We ran DFT (PBEsol) on In₂GaAs₂Sb in P3m1 and found that its average volume per atom is 28.3 Å^3/atom.
When TiNbCu₂Al₄ in P-4m2 is calculated with revPBE, the average volume per atom is 15.5 Å^3/atom.
We ran DFT (r2SCAN) on AlInB₂Sb₄ in P-4m2 (1/1 superlattice) and found that its average volume per atom is 24.8 Å^3/atom.
We ran rev-vdW-DF2 on Hf₂Br₃Cl₃ in P-62m and found that its average volume per atom is 28.3 Å^3/atom.
When Ga₂AlInAs₂Sb₂ in Pm (2/2 superlattice) is calculated with DFT (PBEsol), the average volume per atom is 26.9 Å^3/atom.
When NiPdGeSi in Pm (1/1 superlattice) is calculated with WC, the average volume per atom is 14.1 Å^3/atom.
Experimentally, PbHfO3 (Pbam) has a volume of 14.12 Å³/atom (diffraction). When lead hafnate in P4mm is calculated with SevenNet-l3i5+D3(BJ) (machine-learned potential), the average volume per atom is 14.3 Å^3/atom.
We ran DFT (PBEsol) on Eu₄SeSTe₂ in P4/mmm (1/1 superlattice) and found that its average volume per atom is 28.9 Å^3/atom.
We ran PBE+D3(BJ) on WMoSeSTe2 in P3m1 (1 + 1 superlattice) and found that its average volume per atom is 21.1 Å^3/atom.
When Zr2NiPtGe2 in P-4m2 (1 + 1 superlattice) is calculated with PET-OMat-S (machine-learned potential), the average volume per atom is 18.5 Å^3/atom.
When Ag2Li4BiSb in P4/mmm (1 + 1 superlattice) is calculated with r²SCAN+D3(BJ) (remark: doubtful: the cells may differ in a second way, such as a distortion that only some of them made, so their differences needn't come from the stated change), the average volume per atom is 17.7 Å^3/atom.
When AlInGa2N2As2 in Pmm2 (2 + 2 superlattice) is calculated with DFT (PBEsol), the average volume per atom is 17.3 Å^3/atom.